Computed values

WMoSe4 (P-6m2) (+1.2% isotropic strain within the (0001) plane) was studied in LDA, where its calculated E_g equals 0.72 eV. In experiments on Mo0.5W0.5Se2 (monolayer, P63/mmc), the optical gap is 1.57 eV (monolayer, 300 K, photoluminescence).
Within B3LYP, LaTiNO2 (Pmma) is found to have a calculated E_g of 2.21 eV.
Within PBEsol, ZnGeN2 (P21/c) (+1.5% biaxial strain in the (001) plane, other dimensions held) is found to have a calculated E_g of 1.43 eV. Experimentally, unstrained ZnGeN2 (Pna21) has a band gap of 3.4 eV (direct).
Within GW (G₀W₀@PBEsol), InGa2AlP4 (P-4m2) is found to have a calculated E_g of 1.95 eV.
Mn2GaAl (Pmmm) (AFM stacking of FM (010) layers) was studied in r2SCAN, where its calculated E_g equals 0.00 eV.
MnTe (Cmcm) (+2.4% uniaxial deformation along [010]) was studied in LDA, where its calculated E_g equals 0.00 eV. Experiment gives unstrained MnTe (NiAs type, P63/mmc) a band gap of 1.27 eV.
Within HSE06@PBE, LiTaO3 (Pnma) is found to have a calculated E_g of 4.56 eV. In experiments on LiTaO3 (R3c), the band gap is 4.7 eV.
Within PBE, PbZrO3 (I4/m) is found to have a calculated E_g of 2.44 eV.
defect chalcopyrite CdGa2Se4 (under biaxial strain of +1.5% in the (110) plane, other dimensions fixed) was studied in HSE06@PBE, where its calculated E_g equals 2.15 eV. Experimentally, unstrained CdGa2Se4 (defect chalcopyrite, I-4) has a band gap of 2.43 eV (298 K).
GeSi3O8 (P3) was studied in LDA, where its calculated E_g equals 4.85 eV.
AgAl3 (Pm-3m) was studied in PBE+D3(BJ), where its calculated E_g equals 0.00 eV.
Within BLYP, MoMn5Ir2 (Amm2) is found to have a calculated E_g of 0.00 eV.
wurtzite SiGe (-2.4% uniaxial deformation along [0001]) was studied in r2SCAN, where its calculated E_g equals 0.53 eV. In the lab, Si0.5Ge0.5 (alloy, amorphous) shows an optical gap of 1.45 eV (film, hydrogenated a-Si,Ge:H, about 50 at.% Ge, glow discharge, Tauc plot).
BaIn2SnO6 (P4/mmm) was studied in r2SCAN, where its calculated E_g equals 0.00 eV.
Within SCAN, PdNi5Al6 (C2/m) (-0.75% biaxial strain in the (010) plane) is found to have a calculated E_g of 0.00 eV.
ZnSnS2 (P-6m2) (at 1.5 GPa) was studied in HSE06@PBE, where its calculated E_g equals 0.81 eV.